Computed values

Calculations on La2PtCuC (P4/mmm) (fixed La2CoCuC cell) with HSE yield a calculated energy gap of 0.0 eV.

Calculations on NaBaAs (F-43m) with r²SCAN yield a mass per unit volume of 3.727 g/cm^3, an average nearest-neighbor distance of 3.241 Å, a unit-cell parameter a of 7.485 Å and an average distance from the As site to its 8 nearest neighbors of 3.241 Å.

With GGA-PBEsol, we obtain for rhombohedral KNbO3 (R3m) a lowest zone-center optical phonon frequency (negative if imaginary) of 179.4 cm⁻¹, an average high-frequency dielectric constant of 5.573, a long-wavelength index of refraction (isotropic average) of 2.361 and a signed birefringence (nε − nω) of -0.087. As measured, KNbO3 (Amm2) has an electronic permittivity of 4.69, a refractive index of 2.2 (single crystal, at 633 nm) and a size of the birefringence of 0.1478 (single crystal).

Calculations on tungstia (P-421m) (-1.5% biaxial strain parallel to (100)) with r²SCAN yield an atomic volume of 14 Å3/atom. Experiment gives unstrained WO3 (P21/c) a volume of 13.24 Å³/atom (diffraction).

Calculations on Ag2ZnSiO4 (Pc) ((001) in-plane biaxial strain of +3%, no out-of-plane cell relaxation) with HSE yield a calculated energy gap of 2.2 eV.

With PET-OMat-S (machine-learned potential), we obtain for CaCu2Al (P63/mmc) an atomic volume of 19 Å3/atom.

With rVV10, we obtain for Mo3S5Te (Cm) an atomic volume of 20 Å3/atom.

With WC, we obtain for L12 Pt3Al (+1.6% biaxial strain parallel to (110)) an average DOS within approximately ±0.2 eV of the Fermi level of 0.686 states/eV per atom and an average band velocity magnitude at EF of 3.792 10⁵ m/s.

Calculations on B3N2P (P3m1) with GGA-PBEsol yield a lowest zone-center optical phonon frequency (negative if imaginary) of 246.1 cm⁻¹.

With r²SCAN, we obtain for NaMg2InSe2S2 (Fmm2) a calculated energy gap of 2.7 eV.

With HISS, we obtain for ordered Ge0.6Si0.4 (Imm2) an atomic volume of 21 Å3/atom.

With HSE, we obtain for Sc2HfCu (P4/mmm) (+0.5% [001] uniaxial strain) a lowest zone-center optical phonon frequency (negative if imaginary) of 61.28 cm⁻¹.

With PET-OMat-S (machine-learned potential), we obtain for NbV5 (Cmmm) a lowest zone-center optical phonon frequency (negative if imaginary) of 120.5 cm⁻¹.

With r²SCAN, we obtain for thortveitite-type scandium digermanate (+1.5% biaxial strain parallel to (100)) a strain energy of 3.532 meV per atom and an average in-plane normal stress (+ tensile, − compressive) of 3.017 GPa.

With r2SCAN+rVV10, we obtain for copper monoxide (P42/mmc) (+3% biaxial strain parallel to (100)) an average DOS within approximately ±0.2 eV of the Fermi level of 0.565 states/eV per atom, an average band velocity magnitude at EF of 2.893 10⁵ m/s, a strain energy of 18.19 meV per atom and an average in-plane normal stress (+ tensile, − compressive) of 9.386 GPa.

Calculations on Sn3S3Se2Te (P3m1) (on the lattice of Zr3S3Se2Te) with r2SCAN+rVV10 yield an average nearest-neighbor distance of 2.662 Å and an average distance from the Sn site to its 6 nearest neighbors of 2.678 Å.